Simulation summary

HSE12s run on MnAsSe2S2 in P-1 finished: maximum local spin moment = 3.794 Bohr magnetons
mTASK run on CoPd2Ni5 in R3m, Ag substituting for Ni (site 4 of 5), 20% Ag finished: DOS near EF (about ±0.4 eV) = 0.968 states/eV per atom, spin polarization P close to the Fermi level = -72.24 %, total spin moment ms of the cell = 5.744 Bohr magnetons, maximum local spin moment = 2.142 Bohr magnetons
MS0 run on Cd6SSe5 in Cmmm, (100) surface, 8.4 Å thin film finished: DOS near EF (about ±0.2 eV) = 0.148 states/eV per atom
DFT (LDA) run on LiNbO3-type ZnGeO3 finished: computed largest energy gap near the Fermi level = 1.746 eV, computed energy gap between occupied and unoccupied states = 1.746 eV
hybrid DFT (HSE06) run on wurtzite-stannite Cu2ZnSiSe4, Ag_Si, on 1 of 4 sublattice sites finished: computed largest energy gap near the Fermi level = 1.423 eV, computed energy gap between occupied and unoccupied states = 0.000 eV; vs experimental value: undoped Cu2ZnSiSe4 (orthorhombic, wurtzite-derived, Pmn21): band gap = 2.2 eV
DFT (PBEsol) run on Pt8In in I4/mmm, (100) surface, 16.8 Å thin film finished: γ_surf = 2.31 J/m2
DFT (PBEsol) run on Ti3Nb2Al2 in R-3m finished: DOS near EF (about ±0.2 eV) = 1.185 states/eV per atom, G_VRH = 39.77 GPa, VRH-averaged elastic modulus E = 108.7 GPa, elastic stiffness constant C11 = 189.1 GPa, elastic stiffness constant C12 = 127.6 GPa, elastic stiffness constant C13 = 85.75 GPa
r2SCAN+SOC run on YCuP in I4_1md, La_Y, on 1 of 10 sublattice sites finished: DOS near EF (about ±0.4 eV) = 0.394 states/eV per atom
hybrid DFT (HSE06) run on HfGeS in P4/nmm, (100) surface, 5.4 Å film (remark: doubtful: it includes the strain energy of another functional's geometry) finished: γ_surf = 1.55 J/m2
r2SCAN+rVV10 run on Sr3CoC3N3 in P63/m, (0001) surface, 5.3 Å film finished: γ_surf = 0.78 J/m2
M05 run on In3Ga2Al3P8 in Cm finished: computed largest energy gap near the Fermi level = 3.030 eV, computed energy gap between occupied and unoccupied states = 3.030 eV
HISS run on Ta5W2 in R-3m, (0001) surface, 13.0 Å thin film (remark: doubtful: it includes the strain energy of another functional's geometry) finished: γ_surf = 3.82 J/m2
DFT (r2SCAN) run on Fe in P6/mmm (remark: doubtful: it relaxed to a cell whose proportions differ from the given one's by over 8%) finished: mean atomic volume = 12.3 Å³/atom; vs experimental value: Fe (Im-3m): volume = 11.64 Å³/atom (10 K, diffraction)
DFT (PBEsol) run on SrSnO2 in Pmmn finished: mean atomic volume = 20.4 Å³/atom
rev-vdW-DF2 run on WMoS3Te in R3m, neutral V_S (site 3 of 3), 24-atom supercell finished: total spin moment ms of the cell = 0.017 Bohr magnetons, maximum local spin moment = 0.004 Bohr magnetons
HSE12s run on Co3Ni in Pmmn, (100) surface, 4.0 Å thin film finished: computed E_gap = 0.00 eV
BLYP run on In5As3PSb in P1 (remark: doubtful: it includes the strain energy of another functional's geometry) finished: mixing enthalpy with respect to I-4 In5As4Sb and I-4 In5P4Sb = 1.729 meV/atom
DFT (r2SCAN) run on CaAu4Ag2 in I4/mmm, neutral V_Au, 28-atom supercell finished: average outward breathing displacement of the defect's nearest neighbours = -0.041 angstrom, largest displacement of a host atom = 0.126 angstrom
hybrid DFT (HSE06) run on In3Ga4AsSb6 in P1, neutral V_Sb (site 2 of 6), supercell size: 28 atoms, reference: pure elements (remark: doubtful: it includes the strain energy of another functional's geometry) finished: formation enthalpy = 2.67 eV
hybrid DFT (HSE06) run on Mg2GaGe in P2_1/m, (010) surface, 4.0 Å thin film finished: ionisation energy = 4.03 eV
DFT (PBEsol) run on Cs2Mo3As3 in P-6m2, Si_As (site 2 of 2), on 1 of 12 sublattice sites finished: substitution energy E_sub = 1.29 eV
BEEF-vdW run on ordered Mg0.5Zn0.5O in Pna2_1, (100) surface, 11.3 Å thin film finished: conduction band minimum below the vacuum level = 3.75 eV
hybrid DFT (HSE06) run on ordered Sn0.2Ge0.2Si0.6 in C2/m, neutral V_Sn, supercell size: 30 atoms, reference: pure elements (remark: doubtful: it includes the strain energy of another functional's geometry) finished: formation enthalpy = 2.14 eV
hybrid DFT (HSE06) run on stannite Cu2CdSiTe4 in I-42m, (100) surface, 15.2 Å film finished: conduction band minimum below the vacuum level = 4.66 eV